Simulation summary

monoclinic zirconium oxide was studied in revPBE, where its theoretical minimum direct band gap equals 3.542 eV. When it is measured, the smallest direct gap is 5.3 eV (monoclinic, electron energy loss spectroscopy).
the (110) In2Sc3N5 surface (I4/mmm) (9.1 Å film) was studied in vdW-DF-C09, where its theoretical minimum direct band gap equals 0.782 eV.